{"formula": "Zr6Sn2O", "sg": "Fm-3m", "xc": "HSE06", "calculated electronic band gap [eV]": 0.00}
{"formula": "CdAlSbSe", "sg": "R3m", "case": "on the lattice of CdAlSbS", "xc": "HSE06", "calculated electronic band gap [eV]": 1.46}
{"formula": "BaSrCaFeO5", "sg": "Imm2", "xc": "MVS", "calculated electronic band gap [eV]": 0.00}
{"formula": "hexagonal molybdenum monophosphide", "case": "+2% biaxial strain in the (11-20) plane", "xc": "r2SCAN+rVV10", "calculated electronic band gap [eV]": 0.00, "measured": "unstrained MoP (P-6m2): band gap = 0 eV (a metal, no gap)"}
{"formula": "TiNbAs", "sg": "P4/nmm", "xc": "AM05", "calculated electronic band gap [eV]": 0.00}
{"formula": "In5N2As2Sb", "sg": "R3m", "xc": "HISS", "calculated electronic band gap [eV]": 0.00}
{"formula": "ZnV2O6 (zinc metavanadate)", "sg": "C2", "case": "+0.75% biaxial strain in the (100) plane", "xc": "PBEsol+DMFT", "calculated electronic band gap [eV]": 2.89, "measured": "unstrained ZnV2O6 (C2/m): band gap = 2.09 eV (powder, diffuse reflectance)"}
{"formula": "Ge2Si", "sg": "Imm2", "xc": "HSE06", "calculated electronic band gap [eV]": 1.07}
{"formula": "Mg4CdO5", "sg": "I4/m", "xc": "HSE06", "calculated electronic band gap [eV]": 4.00}
{"formula": "orthorhombic tridymite (SiO2)", "sg": "C2221", "case": "+2% biaxial strain in the (100) plane", "xc": "HSE06", "calculated electronic band gap [eV]": 7.21, "measured": "unstrained SiO2 (phase not stated): band gap = 9.0 eV (indirect)"}
{"formula": "FeB (iron monoboride)", "sg": "Pnma", "case": "on the lattice of VB", "xc": "r2SCAN+rVV10", "calculated electronic band gap [eV]": 0.00, "measured": "unstrained FeB (Pnma): band gap = 0 eV (a metal, no gap)"}
{"formula": "TiMoCu2", "sg": "Imm2", "case": "on the lattice of TiMoAl2", "xc": "r2SCAN", "calculated electronic band gap [eV]": 0.00}
{"formula": "HfSn2S6", "sg": "R-3", "case": "at 1.5 GPa", "xc": "DD-r2SCANH", "calculated electronic band gap [eV]": 1.58}
{"formula": "Ti2VMoN2", "sg": "Imm2", "xc": "HISS", "calculated electronic band gap [eV]": 0.00}
{"formula": "TiSiO4 (titanium orthosilicate)", "sg": "Pnc2", "xc": "HSE06", "calculated electronic band gap [eV]": 4.00}
{"formula": "Sc2RuIn", "sg": "P4/mmm", "case": "at 4.5 GPa", "xc": "HSE06", "calculated electronic band gap [eV]": 0.00}
{"formula": "TiCuZnGe", "sg": "Pmmm", "xc": "HSE06", "calculated electronic band gap [eV]": 0.00}
{"formula": "Sc2Cu2GeSn", "sg": "P3m1", "xc": "HSE06", "calculated electronic band gap [eV]": 0.00}
{"formula": "Pd2Ni4Zn5Cd", "sg": "I4/mmm", "xc": "HSE06", "calculated electronic band gap [eV]": 0.00}
{"formula": "TiSi3C4", "sg": "P3m1", "xc": "LDA", "calculated electronic band gap [eV]": 0.96}
{"formula": "HfTeSe", "sg": "C2/m", "case": "+1.5% biaxial strain in the (100) plane", "xc": "rVV10", "remark": "doubtful: the gap is so narrow that the bands may be crossed or inverted", "calculated electronic band gap [eV]": 0.03}
{"formula": "TaNi", "sg": "Cmcm", "xc": "r2SCAN", "calculated electronic band gap [eV]": 0.00}
{"formula": "Mg2ZnO3", "sg": "I4/mmm", "case": "+2.4% uniaxial strain along [110]", "xc": "PBE0", "calculated electronic band gap [eV]": 4.98}
{"formula": "TiAgAl2", "sg": "P-6m2", "xc": "PBEsol", "calculated electronic band gap [eV]": 0.00}